Simulation summary

Within PBE, zircon-type ScAsO4 (space group No. 141) is found to have an atomic volume of 11.9 A^3/atom.

Within PET-OMAD-S (machine-learned potential), In3AlP2As2 (space group No. 6) is found to have an atomic volume of 25.4 A^3/atom.

InAl3AsPSb2 (space group Cm) was studied in PBE+D3, where its atomic volume equals 27.0 A^3/atom.

Hf2As2BrI (space group Pmm2) was studied in PBE+D3(BJ), where its atomic volume equals 27.0 A^3/atom.

Within PET-OMat-S (machine-learned potential), Ni (space group No. 229) is found to have an atomic volume of 10.8 A^3/atom. When Ni (Fm-3m) is measured, the volume is 10.94 Å³/atom (293 K, diffraction).

BaSr3Si4N8 (space group No. 8) was studied in PBEsol, where its atomic volume equals 14.0 A^3/atom.

Within PET-OMAD-S (machine-learned potential), Al3BN4 (space group No. 215) is found to have an atomic volume of 9.2 A^3/atom.

BiSbTe3 (space group P2/m) was studied in PBE+D3(BJ), where its atomic volume equals 32.5 A^3/atom.

Within PBEsol, CuNiSe2 (space group No. 156) is found to have an atomic volume of 18.0 A^3/atom.

Within GFN1-xTB (tight binding), InGaN2 (space group No. 8) is found to have an atomic volume of 14.9 A^3/atom.

Tb3Al (space group Pm-3m) was studied in CHGNet 0.3.0 (machine-learned potential), where its atomic volume equals 27.4 A^3/atom.

CdCl2-type NiCl2 (space group No. 166) was studied in LDA, where its atomic volume equals 18.0 A^3/atom. As measured, NiCl2 (R-3m) has a volume of 20.31 Å³/atom (diffraction).

zinc-blende SiGe was studied in SCAN, where its atomic volume equals 21.1 A^3/atom.

Within PBEsol, Heusler MnFe2Si is found to have an atomic volume of 10.6 A^3/atom. Experiment gives it a volume of 10.92 Å³/atom (diffraction).

WMoS4 (space group No. 51) was studied in PET-MAD-S 1.6+D3(BJ) (machine-learned potential), where its atomic volume equals 17.9 A^3/atom.

orthorhombic Ta2NiSe5 was studied in PBE+D3(BJ), where its atomic volume equals 21.2 A^3/atom.

Within PET-OMat-S (machine-learned potential), Hf5CN4 (space group No. 87) is found to have an atomic volume of 11.9 A^3/atom.

TiSnO4 (space group No. 65) was studied in rigid-ion Morse (force field), where its atomic volume equals 11.2 A^3/atom.

Ga3AlP3As (space group Cm) was studied in GFN1-xTB (tight binding), where its atomic volume equals 22.4 A^3/atom.

Cs9K3In2As6 (space group Pm) was studied in PBE, where its atomic volume equals 41.8 A^3/atom.

InScO3 (space group No. 155) was studied in SevenNet-l3i5 (machine-learned potential), where its atomic volume equals 12.6 A^3/atom.

ZrTi2N2O (space group No. 107) was studied in PBEsol, where its atomic volume equals 10.3 A^3/atom.

Within r2SCAN, CsKTl2O2 (space group No. 2) is found to have an atomic volume of 26.6 A^3/atom.

ScTiN2 (space group No. 123) was studied in PET-OMat-S (machine-learned potential), where its atomic volume equals 10.5 A^3/atom.